DFT results

formula, symmetry, system, method, computed max. energy gap near EF [eV], computed highest occupied to lowest unoccupied eigenvalue gap [eV], measured
La2Ti2O7, Cmc21, -, DFT-LDA, 2.720, 2.720, "La2Ti2O7 (monoclinic perovskite, P21): band gap 3.8 eV"
ordered SnS1.5Se0.5, #156, "neutral point defect Se_Sn (next to 3 S and 3 Se), calculated in a cell of 24 atoms", PBE0@PBE, 2.079, 2.079, -
Li2NbBiO6, R3, -, DFT (r2SCAN), 2.265, 1.805, -
SnSi3Ge4, Cm, "B substituting for Si (site 2 of 3), 16.7% B", mBJ, 0.409, 0.000, -
ordered Al0.5Ga1.5O3, #8, "neutral point defect V_O (site 6 of 6), calculated in a cell of 30 atoms", HSE06@PBE, 3.179, 3.179, "Al0.5Ga1.5O3 (alloy, monoclinic beta, C2/m): band gap 5.15 eV (film, XPS energy loss onset)"
In3AlP2As2, Pmm2, -, DFT-LDA, 0.355, 0.355, -
GaAlO3, R32, -, r²SCAN+D4, 4.905, 4.905, "GaAlO3 (alloy, R-3c): band gap 6.45 eV (film, XPS energy-loss onset)"
YH3O3, #173, "point defect La_Y, 1/4 substitution", DFT (PBE), 4.179, 4.179, -